Calculated properties

Q: What does r2SCAN give for Rb2InBiBr6 (space group R3)?
A: The volume is 40.2 Å³ per atom.

Task: estimate the r2SCAN+rVV10 result for Mn9SiGe2 (space group P-3m1).
Answer: volume 13.1 Å³ per atom

Q: What does HSE06 give for CdGa2SiAs4 (space group I-42m)?
A: The volume is 23.4 Å³ per atom.

Task: estimate the PBEsol result for SrSiH6 (space group R-3m).
Answer: volume 9.4 Å³ per atom

Task: estimate the r2SCAN result for V4N (space group Pm-3m).
Answer: volume 11.9 Å³ per atom

Task: estimate the PBEsol result for Sc6O5 (space group C2/m).
Answer: volume 11.8 Å³ per atom

Task: estimate the r2SCAN+D3(BJ)-ATM result for SnAuPd4 (space group C2/m).
Answer: volume 15.9 Å³ per atom

Task: estimate the r2SCAN result for Sc5SbAs3S (space group Imm2).
Answer: volume 21.1 Å³ per atom

Q: What does vdW-DF-C09 give for Li5AgCu (space group Imm2)?
A: The volume is 15.3 Å³ per atom.

Q: What does PET-OMAD-S (machine-learned potential) give for HgAlGaSe2Te2 (space group C2)?
A: The volume is 28.5 Å³ per atom.

Q: What does r2SCAN give for ordered Sn0.5Ge0.5 (space group Cm)?
A: The volume is 28.8 Å³ per atom.

Task: estimate the r2SCAN result for RaIrPtSe6 (space group P312).
Answer: volume 29.8 Å³ per atom

Task: estimate the PBEsol result for Ti2AgLi3Cs4Te8 (space group C2).
Answer: volume 35.2 Å³ per atom

Q: What does HSE12s give for TaAgN2 (space group I-42d)?
A: The volume is 14.9 Å³ per atom.

Q: What does MACE-MPA-0 (machine-learned potential) give for AlPtPd2 (space group P4/mmm)?
A: The volume is 15.1 Å³ per atom.

Task: estimate the rev-vdW-DF2 result for Se2PtS6 (space group C2/m).
Answer: volume 20.8 Å³ per atom

Task: estimate the r2SCAN+D3(BJ) result for ZrICl (space group C2/m).
Answer: volume 27.0 Å³ per atom

Q: What does HISS give for ordered Zn0.5Cd0.5SbTe2Cl (space group C2/m)?
A: The volume is 30.7 Å³ per atom.

Task: estimate the r2SCAN result for Ga2Cd4AuAgO8 (space group C2).
Answer: volume 15.1 Å³ per atom

Task: estimate the r2SCAN result for Sr2Pd (space group I4/mcm).
Answer: volume 33.7 Å³ per atom

Q: What does SevenNet-0 (machine-learned potential) give for ordered PuOI0.5Cl0.5 (space group P4mm)?
A: The volume is 21.1 Å³ per atom.

Q: What does rVV10 give for CoS2O6F2 (space group P-3)?
A: The volume is 13.3 Å³ per atom.

Task: estimate the SevenNet-l3i5 (machine-learned potential) result for CoVSi (space group F-43m).
Answer: volume 13.5 Å³ per atom
In experiments on CoVSi (Pnma), the volume is 12.23 Å³/atom (293 K, diffraction).

Task: estimate the PET-MAD-S 1.6+D3(BJ) (machine-learned potential) result for ordered Ba0.5Sr0.5PtTe (space group Imm2).
Answer: volume 27.5 Å³ per atom